DFT results

| Crystal | Space group | System | Theory | Remark | Result | experimental value |
|---|---|---|---|---|---|---|
| SrFe2PbO6 | P4/mmm | at 8 GPa | LDA | - | lattice constant a 3.711 Å; lattice constant c 7.426 Å; density 8.158 g/cm³; mean distance to the nearest neighbour 2.005 Å; shortest distance from Sr to its first shell of neighbours 2.611 Å; longest distance from Sr to its first shell of neighbours 2.624 Å | - |
| LiAg6Cd | P4/mmm | - | PET-OMat-S (machine-learned potential) | - | elastic constant C44 31.87 GPa | - |
| ZrCl3 | P6_3/mcm | uniaxial [1-100] strain of +0.75% | PBE+D3(BJ) | - | energy relative to the unstrained cell 0.018 meV/atom; uniaxial stress, positive in tension 0.144 GPa | - |
| cubic ZrO2 | - | - | PET-OMat-S (machine-learned potential) | without LO-TO splitting | highest zone-center phonon 545 cm-1 | ZrO2 (monoclinic, P21/c): highest zone-centre phonon = 757 cm⁻¹ (highest Raman-active mode, Raman spectroscopy) |
| LaTi2BiO6 | R32 | - | PBEsol | - | volume 12.0 Å³/atom | - |
| BaSrTi2O6 | P4/mmm | +1.6% uniaxial strain along [001] | PET-MAD-S 1.6 (machine-learned potential) | - | volume 12.4 Å³/atom | - |
| Hf2ZrNbN4 | P-6m2 | - | PET-MAD-S 1.6 (machine-learned potential) | - | volume 11.4 Å³/atom | - |
| Ni8CO | P4/mmm | ISPIN = 1 | PBEsol | - | density of states within about 0.2 eV of the Fermi level 1.524 states/eV per atom; energy relative to the ferromagnetic start 7.53 meV per Ni atom | - |
| Zn3WS6 | Fm-3m | - | PET-OMat-S (machine-learned potential) | - | formation energy 0.28 eV/atom | - |
| Pb2NbTiO6 | P4/mmm | - | PBEsol | doubtful: it includes the strain energy of another functional's geometry | formation energy -2.22 eV/atom | - |
| WZrS4 | P-6m2 | - | MACE-MPA-0 (machine-learned potential) | doubtful: it includes the strain energy of another functional's geometry | formation energy -0.97 eV/atom | - |
| Hf3TiN4 | R-3m | - | optB88-vdW | - | density of states within about 0.2 eV of the Fermi level 0.324 states/eV per atom | - |
| KZnFeF6 | Imma | - | PBE+U | - | volume 16.0 Å³/atom | - |
| D019 Ti3Ga | P63/mmc | +1.5% biaxial strain in the (0001) plane, other dimensions held | PET-OMat-S (machine-learned potential) | - | energy relative to the unstrained cell 5.233 meV/atom; mean in-plane stress, positive in tension 3.577 GPa | - |
| Tl2ZnTiS4 | C2/m | - | r2SCAN | - | formation energy -0.92 eV/atom | - |
| B2 TiRu | Pm-3m | -1.6% biaxial strain in the (110) plane | PBE | - | computed band gap 0.00 eV | unstrained TiRu (B2, Pm-3m): band gap = 0 eV (a metal, no gap) |
| WS2 | Pa-3 | - | LDA (VWN) | - | computed band gap 0.00 eV | WS2 (P63/mmc): band gap = 1.38 eV |
| VNbO4 | I-4m2 | in the ferromagnetic phase | HSEsol | - | largest spin moment on one atom 1.523 μB | - |
| Sc2ZrO5 | Cmc21 | - | PBE | - | electron effective mass 1.70 m_e | - |
| ZrSnSe4 | P2/m | (100) in-plane biaxial strain of -3% | PBE | doubtful: the k-mesh, or the interpolation on it, may be too coarse | density of states within about 0.2 eV of the Fermi level 0.226 states/eV per atom | - |
| Ga5SbP6 | P3m1 | - | PET-OMat-S (machine-learned potential) | - | lowest optical phonon at the zone centre (negative if imaginary) 13.54 cm⁻¹ | - |
| 1T-PdTe2 | - | under an applied pressure of 1 GPa | PBEsol | doubtful | mean Fermi velocity 6.337 10⁵ m/s; enthalpy relative to the pyrite structure -40.45 meV/atom | - |
| 1T-IrTe2 | - | - | PBE | - | density 9.845 g/cm³; mean distance to the nearest neighbour 2.670 Å; lattice constant a 3.977 Å; lattice constant c 5.508 Å; mean distance from the Ir site to its 6 nearest neighbours 2.670 Å | density = 10.3 g/cm³ (X-ray density), a = 3.93, c = 5.393 Å (CdI2 type) |
| TiSnS4 | P-3m1 | -0.8% biaxial strain in the (0001) plane | PBE+D3(BJ) | - | computed smallest direct gap 0.555 eV | - |
| K2TaSbO6 | Fm-3m | - | SevenNet-0 (machine-learned potential) | - | volume 13.0 Å³/atom | - |
| IrSi | P2_13 | - | PBE | - | lowest optical phonon at the zone centre (negative if imaginary) 114.9 cm⁻¹ | - |
| Sb2MnFeO6 | R3 | - | revPBE | - | density of states within about 0.2 eV of the Fermi level 0.326 states/eV per atom; spin polarisation near the Fermi level -100 %; largest spin moment on one atom 3.589 μB | - |
| Li2CaCoF7 | Ima2 | - | PBE+U | - | largest spin moment on one atom 3.270 μB | - |
| Li4SrSe2I2 | P4/mmm | +1.5% shear strain between [001] and [100] | HSE06@PBE | - | computed smallest direct gap 3.091 eV | - |
| Cu2InGaO4 | P-3m1 | +1.5% uniaxial strain along [0001] | PBEsol | - | volume 12.3 Å³/atom | - |
| BaCa2Ti3O9 | Cmmm | - | r2SCAN | - | electron effective mass 0.61 m_e | - |
| Hg2PbP2 | P-4m2 | - | PBE | - | density 9.239 g/cm³; mean distance to the nearest neighbour 2.843 Å; lattice constant a 3.915 Å; lattice constant c 7.859 Å; mean distance from the Hg site to its 5 nearest neighbours 2.805 Å | - |